1. MnFeS2 [Pmc21, orthorhombic]: DFT-r2SCAN net spin moment 0.2 μB/atom
2. MnTi2Cl6 [P-31m, trigonal]: r2SCAN+U crystal density 2.75 g/cm3, energy above the lowest-energy combination of other phases 0 meV atom⁻¹
3. SrAlSbTe4 [P21/m]: DFT-r2SCAN V/N 37 Å³ per atom
4. Rb5I4Br [I4/m, tetragonal]: DFT-HSE06 calculated minimum direct energy gap 4.95 eV
5. MgBeZnAs2 [P3m1, trigonal]: r2SCAN+rVV10 crystal density 4.74 g/cm3, energy above the lowest-energy combination of other phases 50 meV atom⁻¹, cohesion energy 3.09 eV per atom
6. RbNaGa2H4 [P21/m]: DFT-HSE06 calculated bandgap energy 1.7 eV
7. LiZnN (lithium zinc nitride) [I-4, tetragonal]: DFT-r2SCAN heat of formation -0.3 eV per atom [experiment: LiZnN (F-43m): formation enthalpy -137 kJ/mol (powder, high-temperature oxide melt drop solution calorimetry)]
8. Li3NiOF3 [P4/mmm, tetragonal]: DFT-HSE06 calculated bandgap energy 4.6 eV
9. Li3LaI6 [C2, monoclinic]: r2SCAN+rVV10 net spin moment 0.0 μB/atom
10. AgF3 [C2/c], no spin: DFT-r2SCAN crystal density 4.72 g/cm3, cohesion energy 2.52 eV per atom
11. Nb7Rh [I4/mcm, tetragonal]: DFT-PBE V/N 18 Å³ per atom
12. Ta2CCl2 [R-3m, rhombohedral], ISPIN = 1: r2SCAN+rVV10 heat of formation -1.1 eV per atom
13. CaMgMo2N4 [P-3m1, trigonal]: DFT-r2SCAN net spin moment 0.0 μB/atom
14. AcF3 [P63/mmc]: DFT-r2SCAN heat of formation -4.6 eV per atom
15. low-temperature phase manganese bismuth: r2SCAN+rVV10 heat of formation -0.1 eV per atom [experiment: formation enthalpy -4.7 kcal/mol (298 K)]
16. rock-salt KCl [Fm-3m]: an optimally tuned hybrid calculated bandgap energy 9.2 eV [experiment: band gap 8.5 eV (NaCl type)]